Computed values

Within GGA-PBEsol, In2Ga2P3Bi (Cm) is found to have an a of 13.86 angstrom, a b-axis length of 4.090 angstrom, a c of 7.231 angstrom and a β (conventional cell) of 99.98 deg.

Measurements on IrNbSi (Pnma) find a = 6.413, b = 3.795, c = 7.277 Å (diffraction, on the paper's own axes). Within GGA-PBEsol, IrNbSi (Pnma) is found to have an a of 6.393 angstrom, a b-axis length of 3.781 angstrom, a c of 7.262 angstrom, a crystal density of 11.85 g cm⁻³, a ⟨dNN⟩ of 2.485 angstrom and a smallest interatomic separation of 2.394 angstrom.